{"compound": "InGaP2", "space_group": "P3m1", "method": "optB88-vdW", "remark": "without LO-TO splitting", "highest Γ-point phonon frequency [cm-1]": 339, "expt.": "InGaP2 (alloy, F-43m): highest zone-centre phonon 372 cm⁻¹ (infrared transmission)"}
{"compound": "UFe3B2", "space_group": "P6/mmm", "system": "biaxially strained by +4.5% in the (0001) plane, cell otherwise fixed", "method": "CHGNet 0.3.0 (machine-learned potential)", "remark": "without LO-TO splitting", "highest Γ-point phonon frequency [cm-1]": 355}
{"compound": "Rh4AuCd3", "space_group": "P4/mmm", "method": "PET-OMat-S (machine-learned potential)", "remark": "without LO-TO splitting", "highest Γ-point phonon frequency [cm-1]": 202}
{"compound": "Y4CoCuS2", "space_group": "Amm2", "method": "SevenNet-0 (machine-learned potential)", "remark": "without LO-TO splitting", "highest Γ-point phonon frequency [cm-1]": 249}
{"compound": "IrCo4Ni3", "space_group": "C2/m", "method": "SevenNet-l3i5 (machine-learned potential)", "remark": "without LO-TO splitting", "highest Γ-point phonon frequency [cm-1]": 329}
{"compound": "Sc5Fe4Pd", "space_group": "P4/mmm", "method": "MACE-MPA-0 (machine-learned potential)", "remark": "doubtful: it relaxed to a cell whose proportions differ from the given one's by over 8%; without LO-TO splitting", "highest Γ-point phonon frequency [cm-1]": 223}
{"compound": "C7H10O5", "space_group": "P2_1", "system": "at a pressure of 1.5 GPa", "method": "HSE06+D3(BJ)", "remark": "without LO-TO splitting", "highest Γ-point phonon frequency [cm-1]": 3367}
{"compound": "In4Al3P6Sb", "space_group": "R3m", "method": "PET-OMat-S (machine-learned potential)", "remark": "without LO-TO splitting", "highest Γ-point phonon frequency [cm-1]": 432}
{"compound": "Co4Al3Si", "space_group": "P4/mmm", "method": "r2SCAN", "remark": "without LO-TO splitting", "highest Γ-point phonon frequency [cm-1]": 421}
{"compound": "Sr5Te4Se", "space_group": "C2/m", "method": "MACE-MPA-0 (machine-learned potential)", "remark": "without LO-TO splitting", "highest Γ-point phonon frequency [cm-1]": 134}
{"compound": "Mg3RuPd2InGa2", "space_group": "Amm2", "method": "PET-MAD-S 1.6 (machine-learned potential)", "remark": "without LO-TO splitting", "highest Γ-point phonon frequency [cm-1]": 281}
{"compound": "MgZn3Se4", "space_group": "P-43m", "method": "PBEsol", "remark": "without LO-TO splitting", "highest Γ-point phonon frequency [cm-1]": 298}
{"compound": "tungsten(IV) sulfide", "system": "2D sheet, biaxial strain ε_∥ = -1%", "method": "PET-OMat-S (machine-learned potential)", "remark": "without LO-TO splitting", "highest Γ-point phonon frequency [cm-1]": 430}
{"compound": "inverse Heusler Mn2CuSi", "method": "SevenNet-l3i5 (machine-learned potential)", "remark": "without LO-TO splitting", "highest Γ-point phonon frequency [cm-1]": 315}
{"compound": "MoNi3Ag4", "space_group": "R3m", "method": "PET-OMat-S (machine-learned potential)", "remark": "without LO-TO splitting", "highest Γ-point phonon frequency [cm-1]": 254}
{"compound": "CsSrH3", "space_group": "Pm-3m", "system": "+2% uniaxial strain along [001], other dimensions held", "method": "r2SCAN", "remark": "without LO-TO splitting", "highest Γ-point phonon frequency [cm-1]": 1044}